DFT results

crystal; space group; case; experimental value; functional; remark; result
tetragonal Al2Te5; I4/m; in the In2Te5 lattice; -; PBE0-1/3; -; calculated direct band gap 3.015 eV
orthorhombic SnGe3Si6; Imm2; (100) plane strained biaxially by +3%, remaining dimensions unchanged; -; rev-vdW-DF2; doubtful: the gap is so narrow that the bands may be crossed or inverted; calculated direct band gap 0.028 eV
AgGaSe2; P42/m; on the lattice of AuGaSe2; unstrained AgGaSe2 (chalcopyrite, I-42d): band gap = 1.8 eV (298 K); DFT (r2SCAN); -; calculated direct band gap 2.829 eV
alpha-V2O5; Pmmn; -3% biaxial strain in the (100) plane; unstrained V2O5 (Pmmn): smallest direct gap = 2.3 eV (powder, diffuse reflectance); DFT-LDA; -; calculated direct band gap 1.846 eV
hexagonal CuCaAs; P63/mmc; -; -; HISS; -; calculated direct band gap 1.596 eV
orthorhombic GaLiSeS; I212121; -0.75% biaxial strain parallel to (001); -; HSEsol; -; "calculated direct band gap 3.710 eV; elastic strain energy 0.329 meV/atom; ⟨σ∥⟩ (tension positive) -0.341 GPa"
cubic SrBaFr2F6; Fm-3m; -2% biaxial strain parallel to (111); -; HISS; -; "calculated direct band gap 8.350 eV; elastic strain energy 0.992 meV/atom; ⟨σ∥⟩ (tension positive) -0.509 GPa"
rhombohedral Zn2Hg2Se3Te; R3m; -; -; mTASK; -; calculated direct band gap 0.667 eV
Sn3SeS5; P3m1; +1.5% biaxial strain in the (0001) plane; -; RS-DDH+SOC; -; calculated direct band gap 1.906 eV
triclinic SnK2Se3; P-1; -1% biaxial strain parallel to (001); -; r²SCAN+D3(BJ); -; calculated direct band gap 2.147 eV
orthorhombic Zn6SeSTe4; I222; -1.6% biaxial strain parallel to (010); -; hybrid DFT (HSE06); -; "calculated direct band gap 1.287 eV; elastic strain energy 4.299 meV/atom; ⟨σ∥⟩ (tension positive) -1.845 GPa"
HfZrSnS6; R3; at 1 GPa; -; DSH; -; calculated direct band gap 2.081 eV